With PET-MAD-S 1.6 (machine-learned potential), we obtain for delta-MoN [P6₃mc] a volume of 10 Å³ per atom. In the lab, it shows a volume of 10.01 Å³/atom (diffraction).
With DFT-PBEsol, we obtain for LaRuSi [P4/nmm] (-3% (001) biaxial strain) a DOS near E_F (about ±0.2 eV) of 0.810 states/eV per atom, an elastic strain energy of 28.71 meV/atom and a ⟨σ_∥⟩ (tension positive) of -6.787 GPa.
With DFT-r2SCAN, we obtain for InAgSn₂O₆ [I-42m] a ΔH_f of -1.4 eV/atom.
Calculations on Na3BaLuSe4 [P-43m] (+1.5% uniaxial strain along [001]) with DFT-PBEsol yield an electron band mass of 0.31 mₑ.
Calculations on CdSn₃S₂Se₂ [R-3m] (+0.5% (0001) biaxial strain) with SCAN (remark: doubtful: the gap is so narrow that the bands may be crossed or inverted) yield a calculated E_g^dir of 0.118 eV.
With MACE-MPA-0 (machine-learned potential), we obtain for marcasite-type FeSe2 [Pnnm] (remark: without LO-TO splitting) a highest phonon wavenumber at q = 0 (without LO–TO splitting) of 239 cm⁻¹.
Calculations on Na₅AuO₂S [P4/mmm] (-0.8% (001) biaxial strain) with DFT-PBE yield a unit-cell edge length a of 4.555 Å, a c of 8.590 Å, a mass per unit volume of 3.503 g/cc, a mean NN distance of 2.282 Å, a shortest S–X distance (X in the first shell) of 3.024 Å and a distance from S to its farthest first-shell neighbor of 3.221 Å.
Calculations on TiRu₃O₈ [Immm] (+0.8% (001) biaxial strain) with DFT-PBE yield a DOS near E_F (about ±0.4 eV) of 0.655 states/eV per atom, an elastic strain energy of 2.094 meV/atom and a ⟨σ_∥⟩ (tension positive) of 4.162 GPa.
With DFT-PBEsol, we obtain for MnGeS₂ [Pmmm] a volume of 17 Å³ per atom.
With SevenNet-l3i5 (machine-learned potential), we obtain for GaNbC₂ [P6₃mc] a Hill shear modulus of 56.08 GPa, a Hill-averaged Young's modulus of 154.6 GPa, an elastic stiffness coefficient c11 of 329.6 GPa, an elastic stiffness coefficient c12 of 220.1 GPa, an elastic stiffness coefficient c13 of 168.8 GPa and an elastic stiffness coefficient c33 of 214.8 GPa.
Calculations on an ultrathin sheet of CaCuCl₄ with HSEsol yield a net spin moment of 0.2 μ_B/atom.
With DFT-PBEsol, we obtain for RbLiMgF₄ [P4/mmm] (remark: without LO-TO splitting) a highest phonon wavenumber at q = 0 (without LO–TO splitting) of 560 cm⁻¹.
Calculations on TaN [P63/mmc] (-1.5% biaxial strain in the (0001) plane) with DFT-r2SCAN (remark: without LO-TO splitting) yield a highest phonon wavenumber at q = 0 (without LO–TO splitting) of 550 cm⁻¹.
Calculations on SbSeI [Pnma] (+1% uniaxial strain along [100]) with PBE0@PBE yield a calculated bandgap of 2.6 eV. In experiments on unstrained SbSeI (SbSI type, Pnma), the band gap is 1.61 eV.
With DFT-PBE, we obtain for rutile-type NiF₂ a max. atomic spin moment m_s of 1.705 μ_B. Experimentally, it has an ordered moment of 2 μB (tetragonal, for Ni, 23 K).
With SCAN, we obtain for VRh₂Sn [I4/mmm] a volume of 15 Å³ per atom. Experimentally, it has a volume of 15.04 Å³/atom (diffraction).
Calculations on WGeSiO6 [P2] (+1.6% biaxial strain in the (010) plane, other dimensions held) with rev-vdW-DF2 yield an elastic strain energy of 2.202 meV/atom and a ⟨σ_∥⟩ (tension positive) of 1.557 GPa.
Calculations on ScIn₇N₈ [C2/m] with GFN1-xTB (tight binding) yield a Hill shear modulus of 128.7 GPa, a Hill-averaged Young's modulus of 240.6 GPa, a ν_H of -0.065, a longitudinal wave speed c_L in a polycrystal of 5.290 km s⁻¹, a transverse acoustic velocity v_T in polycrystalline form of 3.854 km s⁻¹ and a θ_D^el of 548.5 K.
With DFT-PBEsol, we obtain for K₆InAuS₄ [R-3] a mass per unit volume of 2.822 g/cc, a mean NN distance of 2.788 Å, a unit-cell edge length a of 8.537 Å, a c of 18.86 Å and a mean distance d_avg of the 6 nearest atoms from the K site of 3.330 Å.
Calculations on Lu3InN4 [I4/mmm] with DFT-PBEsol yield an electron band mass of 0.21 mₑ.
Calculations on MgCo6Ge3Si3 [P-6m2] with DFT-PBE yield a DOS near E_F (about ±0.4 eV) of 0.536 states/eV per atom.
Calculations on Cd₃Ag₅ [Pm] with DFT-PBEsol yield a volume of 18 Å³ per atom.
With DFT-PBEsol, we obtain for BaPbHf₂O₆ [P4/mmm] (-4.5% (001) biaxial strain) an out-of-plane strain normal to (001) of 2.644 %.
With DFT-r2SCAN, we obtain for NbGe2Sb [R3m] a volume of 21 Å³ per atom.
Calculations on Zr₃Sc [Pm-3m] with DFT-PBE yield a mass per unit volume of 5.685 g/cc, a mean NN distance of 3.205 Å, a unit-cell edge length a of 4.532 Å and a mean distance d_avg of the 12 nearest atoms from the Sc site of 3.205 Å.
Calculations on AgAl [R-3m] with revPBE yield a DOS near E_F (about ±0.2 eV) of 0.326 states/eV per atom.
Calculations on In₂PAs [P3m1] with GFN1-xTB (tight binding) yield a volume of 27 Å³ per atom.
Calculations on ZnIr [Pm-3m] with PET-OMat-S (machine-learned potential) yield a ΔH_f of -0.1 eV/atom.
With HSEsol, we obtain for Sr2MnFeO6 [P4/mmm] (+1.6% biaxial strain in the (100) plane) a calculated bandgap of 0.0 eV.
Calculations on Sr₂ZrTiO₆ [P4/mmm] with DFT-PBEsol (remark: doubtful: it includes the strain energy of another functional's geometry) yield a ΔH_f of -3.3 eV/atom.
Calculations on full-Heusler NbFe₂Al with DFT-PBE yield a ν_H of 0.249, a longitudinal wave speed c_L in a polycrystal of 7.186 km s⁻¹, a transverse acoustic velocity v_T in polycrystalline form of 4.156 km s⁻¹ and a θ_D^el of 584.8 K.
With DFT-r2SCAN, we obtain for HfZrO₄ [Pmmn] (+0.75% (001) biaxial strain) a calculated E_g^dir of 4.731 eV.